Calculated properties

| Crystal | Symmetry | System | experiment | Method | Remark | Result |
|---|---|---|---|---|---|---|
| Ca2NbO4 (calcium niobium oxide) | No. 55 | - | - | DFT-HSE06 | - | HSE06 maximum zone-center phonon frequency without the non-analytical term correction 708 cm^-1; HSE06 integrated intensity of the strongest infrared band 1892 km/mol per formula unit; total IR intensity per unit volume (HSE06) 65.84 km/mol per Å³; fraction of the total IR intensity in the strongest line (HSE06) 32 %; ν (strongest IR line, HSE06) 317 cm^-1 |
| CdZnSb4 (cadmium zinc antimonide) | No. 19 | temperature: 600, bands: hse06, doping: 19 | - | Boltzmann transport at a constant relaxation time (r²SCAN's bands fitted to HSE06's, with spin-orbit coupling) | - | thermoelectric power from the band structure alone for 10¹⁹ holes/cm³ at 600 K 386 μV K⁻¹; hole conductivity effective mass at 600 K and a carrier concentration of 10¹⁹ cm⁻³ 1.00 m_0; N_v*K* (p-type, 10¹⁹ cm⁻³, 600 K) 1.0; power factor S²σ at optimal hole doping at 600 K for a relaxation time of 10 fs 10.8 μW/(cm K²); (S²σ)_max for hole doping along the highest-PF axis (CRTA, τ = 10 fs, T = 600 K) 19.2 μW/(cm K²); p-type PF_best/PF_worst at 600 K and the optimal doping for the best axis 5.5 |
| Li-Pd compound LiPd2 | No. 166 | spin-orbit: if heavy | - | DFT-r2SCAN | - | electrical resistivity due to phonon scattering at room temperature in the direction of highest conductivity (r²SCAN plus any spin-orbit coupling correction) 4.08 μΩ·cm; ρ_max/ρ_min over directions (r2SCAN, SOC-corrected where applicable) 3.45; Ziman resistivity ρ_e-ph at T = 77 K (r²SCAN plus SOC correction, if any) 0.88 μΩ·cm; temperature coefficient of the phonon-limited resistivity at room temperature (r2SCAN, with any spin-orbit correction) 0.362 % per K; electron Drude lifetime τ_D at room temperature from r2SCAN, with spin–orbit correction if any 22.1 fs; ω_p (r2SCAN + SOC correction, if any) 6.43 eV |
| HfTi2N3 | P-3m1 | - | - | DFT-r2SCAN | - | shear modulus of elasticity 186 GPa; modulus of elasticity in tension 456 GPa |
| La2Rh5PtB4 (lanthanum rhodium platinum boride) | No. 47 | - | - | DFT-r2SCAN | - | shear modulus of elasticity 106 GPa; modulus of elasticity in tension 273 GPa |
| Be5Si3 (beryllium silicide) | No. 63 | (150) slab | - | DFT-r2SCAN | - | workfunction 4.50 eV |
| GaAlTiO5 (gallium aluminum titanium oxide) | No. 38 | (304) slab | - | DFT-r2SCAN | - | surface energy 1.21 J m-2 |
| SrZnSbF | R-3m | - | - | DFT-r2SCAN | - | volume per atom 23.3 Å^3/atom |
| YRe2SiC | Cmcm | (110) surface | - | DFT-r2SCAN | - | workfunction 3.56 eV |
| Cs3As7 (cesium arsenide) | No. 36 | - | Cs3As7 (Pbca): volume = 36.98 Å³/atom (diffraction) | DFT-r2SCAN | - | volume per atom 41.9 Å^3/atom |
| BiScO3 (bismuth scandium oxide) | No. 161 | - | - | DFT-HSE06 | - | theoretical direct gap E_g^dir 4.49 eV; density ρ 7.19 g/cm^3; ΔE vs. competing phases 37 meV atom⁻¹ |
| Li3SnSb3Te7 | R3 | - | - | DFT-r2SCAN | - | ΔH_f -0.47 eV per atom |
| K2Ni3TeO8 | No. 14 | - | - | r²SCAN+U | the magnetic order is undecided | net magnetic moment μ 0.29 μ_B/atom |
| CaCd(CN2)2 | R-3m | - | - | DFT-HSE06 | - | theoretical direct gap E_g^dir 4.34 eV; density ρ 3.46 g/cm^3; ΔE vs. competing phases 52 meV atom⁻¹ |
| PtSnS3 (platinum tin sulfide) | No. 148 | (0001) slab | - | r²SCAN+rVV10 | - | IP 4.92 eV |
| Na2CaNb4O8 | P-62m | - | - | DFT-HSE06 | - | ΔH_f -2.50 eV per atom |
| LiPd2Be15 | P-6m2 | - | - | r²SCAN, quasi-harmonic to first order | - | mean linear thermal expansion coefficient at room temperature from r2SCAN 11.4 ppm/K; mean α_L (r²SCAN, 300–1000 K) 14.5 ppm/K; average Grüneisen parameter at room temperature (r2SCAN) 1.32; r2SCAN thermal pressure coefficient at room temperature 4.13 MPa/K |
| CsLiGa2S2Cl4 | No. 15 | - | - | DFT-HSE06 | - | net magnetic moment μ 0.00 μ_B/atom |
| Cu7TlS (copper thallium sulfide) | No. 129 | - | - | r²SCAN+rVV10 | - | ΔH_f -0.09 eV per atom |
| NiP2 (nickel phosphide) | No. 58 | - | - | DFT-PBEsol | - | minimum eigenvalue of the electron-phonon resistivity tensor ρ_e-ph at room temperature 17.43 μΩ·cm; ratio of the resistivity along the least conductive direction to that along the most conductive 1.24; ρ_ph(77 K) from Ziman's resistivity formula 1.78 μΩ·cm; phonon-limited (1/ρ)(dρ/dT) at room temperature 0.422 % per K; τ_Drude(300 K) 30.5 fs; DFT-PBEsol intraband plasma frequency 2.83 eV |
| TiSn6O8 (titanium tin oxide) | No. 14 | - | - | r²SCAN with the gap of HSE06, with independent particles | - | extinction coefficient k of the film at 248 nm 1.72; film n at 248 nm 2.16 |
| V-Cr-Al compound VCrAl2 | No. 225 | - | - | DFT-r2SCAN | - | density ρ 4.45 g/cm^3; ΔE vs. competing phases 1 meV atom⁻¹; E_coh 4.11 eV per atom; density of states at the Fermi energy 0.40 per eV per atom |
| Hf2ZnSi2As2 | No. 115 | - | - | DFT-PBEsol | - | density ρ 8.46 g/cm^3; ΔE vs. competing phases 22 meV atom⁻¹; density of states at the Fermi energy 0.22 per eV per atom |
| Ca2FeOsO6 (calcium iron osmium oxide) | No. 33 | - | - | r²SCAN+U | - | density ρ 6.15 g/cm^3; ΔE vs. competing phases 10 meV atom⁻¹ |